AgKTa2S6 [Cmmm]; DFT-PBEsol; mean density of states in a window of roughly ±0.2 eV centred on E_F: 0.251 states/eV per atom
NaLiClBr [R3m]; MS2; average electron effective mass: 0.41 m0
GeSb2Se4 [I-4m2], 2 GPa; DFT-PBEsol; volume per atom: 24.6 Å3/atom
As2Pb2O7 [Fd-3m]; DFT (r2SCAN); ΔH_f: -1.12 eV atom⁻¹
ReO3-type molybdenum trioxide [Pm-3m]; DFT (LDA); volume per atom: 13.1 Å3/atom; vs experimental value: MoO3 (Pnma): volume 12.69 Å³/atom (diffraction)
Gd2CuO4 (gadolinium cuprate) [I4/mmm], under biaxial strain of +3% in the (001) plane; DFT (r2SCAN); maximum site-projected spin moment: 6.751 μ_B; strain-induced change in total energy: 27.93 meV per atom; direction-averaged in-plane stress σ_ip (positive for tension): 11.57 GPa
Pb3Ge [C2/m]; DFT-PBEsol; ΔH_f: 0.10 eV atom⁻¹
CsPbI3 [I4/mcm]; DFT-PBE; volume per atom: 50.9 Å3/atom; vs experimental value: CsPbI3 (Pnma): volume 44.39 Å³/atom (293 K, diffraction)